How well do first-principles methods describe CaSb2 (P21/m)?

Electron-phonon coupling
- calculated, r²SCAN: 0.57
- calculated, linear response in PBEsol: 0.51
- calculated, PBEsol+SOC: 0.45
- lab: 0.458 (monoclinic, single crystal, by McMillan's formula, specific heat and Tc)

Bulk modulus
- calculated, r2SCAN+rVV10: 37.7 GPa
- lab: 34.7 GPa (powder, synchrotron X-ray diffraction in a diamond anvil cell)

Superconducting temperature
- calculated, PBEsol+SOC, by Allen and Dynes formula: 0.41 K
- calculated, r²SCAN: 1.1 K
- calculated, r2SCAN, by Allen and Dynes formula: 1.2 K
- calculated, r2SCAN, by McMillan's formula: 1.2 K
- calculated, anisotropic Eliashberg theory in PBEsol: 1.8 K
- calculated, isotropic Eliashberg theory in PBEsol: 0.7 K
- calculated, PBEsol+SOC: 0.35 K
- calculated, PBEsol+SOC, by McMillan's formula: 0.41 K
- lab: 1.52 K (by heat capacity, on a single crystal)